[DFT-PBEsol] C3HfTaW (I4mm): stiffness matrix element C33 = 728.5 GPa, stiffness matrix element C44 = 166.2 GPa, polycrystalline Poisson's ratio ν (Hill average) = 0.240, isotropic aggregate VP = 6.447 km s⁻¹, polycrystalline transverse sound velocity = 3.769 km s⁻¹, θD from elastic constants = 558.7 K
[DFT-PBEsol] ordered Sn0.25Si0.75 (P-4m2), +0.75% biaxial strain parallel to (001): stiffness matrix element C33 = 116.5 GPa, stiffness matrix element C44 = 56.38 GPa, strain energy per atom = 1.012 meV per atom, average of the two in-plane principal stresses (tension taken as positive) = 1.017 GPa, polycrystalline Poisson's ratio ν (Hill average) = 0.237, isotropic aggregate VP = 6.125 km s⁻¹
[DFT-PBEsol] ordered ZnSe0.5Te0.5 (P-4m2), -2.4% biaxial strain parallel to (001): stiffness matrix element C33 = 91.42 GPa, stiffness matrix element C44 = 33.91 GPa, strain energy per atom = 7.594 meV per atom, average of the two in-plane principal stresses (tension taken as positive) = -1.841 GPa, polycrystalline Poisson's ratio ν (Hill average) = 0.322, isotropic aggregate VP = 4.134 km s⁻¹
[DFT-PBEsol] RbS2Y (R-3m): stiffness matrix element C33 = 83.51 GPa, stiffness matrix element C44 = 28.26 GPa, polycrystalline Poisson's ratio ν (Hill average) = 0.243, isotropic aggregate VP = 4.761 km s⁻¹, polycrystalline transverse sound velocity = 2.773 km s⁻¹, θD from elastic constants = 307.6 K
[DFT-PBEsol] ditantalum silicide (I4/mcm): stiffness matrix element C33 = 354.0 GPa, stiffness matrix element C44 = 135.6 GPa, polycrystalline Poisson's ratio ν (Hill average) = 0.283, isotropic aggregate VP = 5.302 km s⁻¹, polycrystalline transverse sound velocity = 2.916 km s⁻¹, θD from elastic constants = 385.4 K
[DFT-PBEsol] sodium bifluoride (R-3m): stiffness matrix element C33 = 98.82 GPa, stiffness matrix element C44 = 5.85 GPa, polycrystalline Poisson's ratio ν (Hill average) = 0.360, isotropic aggregate VP = 4.764 km s⁻¹, polycrystalline transverse sound velocity = 2.226 km s⁻¹, θD from elastic constants = 326.7 K
[DFT-PBEsol] Ruddlesden-Popper Ba2ZrO4 (I4/mmm): stiffness matrix element C33 = 203.8 GPa, stiffness matrix element C44 = 44.50 GPa, polycrystalline Poisson's ratio ν (Hill average) = 0.287, isotropic aggregate VP = 5.666 km s⁻¹, polycrystalline transverse sound velocity = 3.098 km s⁻¹, θD from elastic constants = 403.4 K
[DFT-PBEsol] B2PSb (R3m), +2% biaxial strain in the (0001) plane: stiffness matrix element C33 = 299.9 GPa, stiffness matrix element C44 = 97.22 GPa, strain energy per atom = 11.21 meV per atom, average of the two in-plane principal stresses (tension taken as positive) = 5.958 GPa, polycrystalline Poisson's ratio ν (Hill average) = 0.146, isotropic aggregate VP = 7.219 km s⁻¹
[DFT-PBEsol] HgO2Pb (R-3m): stiffness matrix element C33 = 191.6 GPa, stiffness matrix element C44 = 4.02 GPa, polycrystalline Poisson's ratio ν (Hill average) = 0.416
[DFT-PBEsol] delafossite silver indium oxide, +1% biaxial strain parallel to (0001): stiffness matrix element C33 = 307.3 GPa, stiffness matrix element C44 = 11.90 GPa, strain energy per atom = 1.386 meV per atom, average of the two in-plane principal stresses (tension taken as positive) = 1.876 GPa, polycrystalline Poisson's ratio ν (Hill average) = 0.378
[DFT-PBEsol] BeSO4 (I-4), -2% biaxial strain in the (001) plane: stiffness matrix element C33 = 104.3 GPa, stiffness matrix element C44 = 37.68 GPa, strain energy per atom = 1.741 meV per atom, average of the two in-plane principal stresses (tension taken as positive) = -0.942 GPa, polycrystalline Poisson's ratio ν (Hill average) = 0.130, isotropic aggregate VP = 5.679 km s⁻¹
[DFT-PBEsol] HfN3Ti2 (I4/mmm): stiffness matrix element C33 = 571.5 GPa, stiffness matrix element C44 = 146.1 GPa, isotropically averaged Drude plasma energy = 6.759 eV, free-carrier plasma energy in the ab plane = 7.820 eV, intraband plasma energy for polarisation parallel to the c axis = 3.838 eV, orientationally averaged ρλ figure of merit = 7.697 10⁻¹⁶ Ω m²
[DFT-PBEsol] ordered In0.5Ga0.5N (P-4m2): stiffness matrix element C33 = 220.1 GPa, stiffness matrix element C44 = 104.5 GPa, polycrystalline Poisson's ratio ν (Hill average) = 0.300, empirical-model Hv = 11.07 GPa, isotropic aggregate VP = 6.216 km s⁻¹, polycrystalline transverse sound velocity = 3.322 km s⁻¹
[rev-vdW-DF2] boron nitride (P-6m2), at a pressure of 6 GPa: stiffness matrix element C33 = 92.11 GPa, stiffness matrix element C44 = 13.43 GPa, polycrystalline Poisson's ratio ν (Hill average) = 0.240 [experimental value: BN (cubic, F-43m) at ambient pressure: Poisson's ratio 0.12 (polycrystal, 298 K)]
[DFT-PBEsol] CaCd2As2 (P-3m1): stiffness matrix element C33 = 85.95 GPa, stiffness matrix element C44 = 28.30 GPa, polycrystalline Poisson's ratio ν (Hill average) = 0.261, isotropic aggregate VP = 4.098 km s⁻¹, polycrystalline transverse sound velocity = 2.331 km s⁻¹, θD from elastic constants = 269.1 K
[DFT (r2SCAN)] C4Nb2TaTi (I-4m2): stiffness matrix element C33 = 679.1 GPa, stiffness matrix element C44 = 195.9 GPa, polycrystalline Poisson's ratio ν (Hill average) = 0.207, isotropic aggregate VP = 8.332 km s⁻¹, polycrystalline transverse sound velocity = 5.064 km s⁻¹, θD from elastic constants = 750.0 K
[DFT-PBEsol] Al5Ta3 (P4/mmm): stiffness matrix element C33 = 217.4 GPa, stiffness matrix element C44 = 103.8 GPa, polycrystalline Poisson's ratio ν (Hill average) = 0.299
[DFT-PBEsol] AlBN2 (R3m): stiffness matrix element C33 = 673.0 GPa, stiffness matrix element C44 = 120.5 GPa, polycrystalline Poisson's ratio ν (Hill average) = 0.264, empirical-model Hv = 21.34 GPa, isotropic aggregate VP = 11.51 km s⁻¹, polycrystalline transverse sound velocity = 6.515 km s⁻¹
[DFT-PBEsol] chalcopyrite silver gallium telluride: stiffness matrix element C33 = 62.06 GPa, stiffness matrix element C44 = 24.35 GPa, polycrystalline Poisson's ratio ν (Hill average) = 0.336, isotropic aggregate VP = 3.489 km s⁻¹, polycrystalline transverse sound velocity = 1.734 km s⁻¹, θD from elastic constants = 186.8 K [experimental value: longitudinal speed of sound 2.99 km/s, Debye temperature 212 K (chalcopyrite)]
[DFT (r2SCAN)] Ag3B2La (P6/mmm): stiffness matrix element C33 = 148.8 GPa, stiffness matrix element C44 = 67.34 GPa, polycrystalline Poisson's ratio ν (Hill average) = 0.311, isotropic aggregate VP = 4.680 km s⁻¹, polycrystalline transverse sound velocity = 2.449 km s⁻¹, θD from elastic constants = 323.4 K
[DFT (r2SCAN)] N2NbTi (P-3m1): stiffness matrix element C33 = 660.7 GPa, stiffness matrix element C44 = 112.5 GPa, polycrystalline Poisson's ratio ν (Hill average) = 0.273, isotropic aggregate VP = 8.758 km s⁻¹, polycrystalline transverse sound velocity = 4.896 km s⁻¹, θD from elastic constants = 751.0 K
[DFT-PBEsol] ordered In0.5Al0.5N (P3m1): stiffness matrix element C33 = 332.8 GPa, stiffness matrix element C44 = 62.08 GPa, polycrystalline Poisson's ratio ν (Hill average) = 0.297, empirical-model Hv = 11.44 GPa, isotropic aggregate VP = 6.938 km s⁻¹, polycrystalline transverse sound velocity = 3.725 km s⁻¹
[DFT (r2SCAN)] Mg2NNi3 (R-3m): stiffness matrix element C33 = 243.9 GPa, stiffness matrix element C44 = 36.31 GPa, isotropically averaged Drude plasma energy = 4.343 eV, free-carrier plasma energy in the ab plane = 3.714 eV, intraband plasma energy for polarisation parallel to the c axis = 5.386 eV, orientationally averaged ρλ figure of merit = 11.64 10⁻¹⁶ Ω m²
[DFT-PBEsol] ordered Cd0.5Mg0.5Se (R3m): stiffness matrix element C33 = 77.49 GPa, stiffness matrix element C44 = 13.02 GPa, polycrystalline Poisson's ratio ν (Hill average) = 0.362, isotropic aggregate VP = 3.944 km s⁻¹, polycrystalline transverse sound velocity = 1.832 km s⁻¹, θD from elastic constants = 204.3 K